{"formula": "CoPdNi4", "sg": "P3m1, no. 156", "case": "(11-20) surface, 7.6 Å thick", "xc": "DFT-HSE06", "remark": "doubtful: the run may have ended in a false, metastable or unconverged electronic or spin state", "total magnetic moment per atom [μB per atom]": 1.0}
{"formula": "TiSn2TaSe3S5", "sg": "Pm", "xc": "rev-vdW-DF2", "D(E) averaged from about 0.4 eV below to about 0.4 eV above EF [states/eV per atom]": 0.286, "formation energy referenced to the P2/m phases of TiSn2TaS8 and TiSn2TaSe8 [meV per atom]": 0.974}
{"formula": "Si7CGe6", "sg": "R3, no. 146", "case": "neutral O(i) center, pure-element reservoirs, 28-atom supercell", "xc": "SOGGA", "remark": "doubtful: it includes the strain energy of another functional's geometry", "ΔEf [eV]": -2.2}
{"formula": "PtPd3Bi8", "sg": "R-3", "case": "neutral Bi-on-Pd antisite, 24-atom cell", "xc": "HISS", "D(E) averaged from about 0.4 eV below to about 0.4 eV above EF [states/eV per atom]": 0.399}
{"formula": "Y5CuGa4", "sg": "P4/mmm, no. 123", "case": "(101) surface, 6.8 Å thick", "xc": "DFT-PBEsol", "E_surf [J/m^2]": 1.4}
{"formula": "Zr3Ti3GeSi2", "sg": "P31m, no. 157", "case": "vanadium incorporated on the titanium sublattice, substitution level 1/9", "xc": "DFT-r2SCAN", "D(E) averaged from about 0.4 eV below to about 0.4 eV above EF [states/eV per atom]": 0.625}
{"formula": "KLiSe", "sg": "P4/nmm, no. 129", "xc": "DFT (LDA)", "average volume per atom [Å^3/atom]": 22, "lab value": "volume = 24.62 Å³/atom (diffraction)"}
{"formula": "Mg2Ag2In", "case": "(100) film, about 8 Å thick (on the ordered crystal's own axes)", "xc": "DFT-r2SCAN", "work function Φ [eV]": 3.9}
{"formula": "RhPt3Sb8", "sg": "R-3, no. 148", "case": "(0001) surface, 11.1 Å thick", "xc": "DFT-r2SCAN", "D(E) averaged from about 0.2 eV below to about 0.2 eV above EF [states/eV per atom]": 0.437}
{"formula": "Fe5CoPt4", "sg": "Pmmm", "case": "(110) surface, 8.6 Å film", "xc": "optB88-vdW", "D(E) averaged from about 0.2 eV below to about 0.2 eV above EF [states/eV per atom]": 0.942, "spin polarization ratio near the Fermi energy [%]": -58.93, "largest atomic spin magnetic moment [μ_B]": 3.057}
{"formula": "Ir3Ni", "sg": "P4/mmm, no. 123", "case": "neutral V(Ir) center (next to 12 Ir), 32-atom simulation cell, Ir-rich chemical potentials", "xc": "r2SCAN+SOC", "remark": "doubtful: it includes the strain energy of another functional's geometry", "ΔEf [eV]": 1.8}
{"formula": "Ga4N3As", "sg": "Cm, no. 8", "case": "(010) surface, 8.4 Å thick", "xc": "HSEsol", "computed minimum direct band gap [eV]": 1.451}